Simulation summary

K2FeO6I (Fm-3m) / r2SCANh (remark: not the ground state) / calculated widest gap near the Fermi level 1.478 eV / calculated gap between filled and empty levels 1.478 eV / largest spin moment on one atom 4.158 μB
CsKPdH4 (I-4m2), Sr substituting for Cs, 1 in 4 / DFT-HSE06 / calculated widest gap near the Fermi level 3.435 eV / calculated gap between filled and empty levels 0.000 eV
TlMnAlF6 (P312) / DFT-r2SCAN / calculated widest gap near the Fermi level 3.712 eV / calculated gap between filled and empty levels 3.712 eV
RbKAlF5 (Pmmm), oxygen substitutional on fluorine (2-fold site), 1 in 20 / LC-ωPBE (remark: doubtful) / calculated widest gap near the Fermi level 9.763 eV
NaAg2SbBr6 (R3), neutral Br vacancy (site 1 of 2), 30-atom cell / HISS / calculated widest gap near the Fermi level 1.942 eV / calculated gap between filled and empty levels 1.942 eV / net spin moment of the cell 1 μB / largest spin moment on one atom 0.432 μB
MgZn2O3 (P-3m1), gallium substitutional on zinc (site 2 of 2), 1 in 16 / DFT-HSE06 / calculated widest gap near the Fermi level 2.919 eV / calculated gap between filled and empty levels 0.000 eV; vs experiment: MgZn2O3 (alloy, P63mc): band gap = 3.99 eV (film, optical transmission)
FeVO4 (I-4m2), neutral iron antisite on the vanadium site, 24-atom cell / DFT-HSE06 (remark: doubtful) / calculated widest gap near the Fermi level 2.090 eV; vs experiment: undoped FeVO4 (P-1): optical gap = 2.1 eV
Zn3SSeTe (Pm), neutral sulfur vacancy (site 2 of 2), 24-atom cell / DD-RSH-CAM / calculated widest gap near the Fermi level 1.812 eV / calculated gap between filled and empty levels 1.812 eV
Bi2S3O12 (C2/c), silver substitutional on bismuth, 1 in 4 / GW (G0W0 from r2SCAN) (remark: doubtful: a single step from semilocal orbitals may not be sound here) / calculated widest gap near the Fermi level 3.885 eV
WMo4Se10 (Cm), sulfur substitutional on selenium (site 2 of 10), 1 in 20 / HSE06+D3(BJ) / calculated widest gap near the Fermi level 1.415 eV / calculated gap between filled and empty levels 1.415 eV; vs experiment: undoped Mo0.8W0.2Se2 (alloy, P63/mmc): smallest direct gap = 1.55 eV (single crystal, 300 K, A exciton transition energy, exciton binding not added, piezoreflectance)
Mg3Cd2Zn3S8 (Pm), indium substitutional on magnesium (site 3 of 3), 1 in 6 / r2SCAN+D4 (remark: doubtful: the moment doesn't fit the electron count, so bands are partly filled on this k-mesh) / calculated widest gap near the Fermi level 1.706 eV / calculated gap between filled and empty levels 0.000 eV
Ba2MgUO6 (Fm-3m), fluorine substitutional on oxygen, 1 in 18 / DD-RSH-CAM (remark: doubtful) / calculated widest gap near the Fermi level 4.089 eV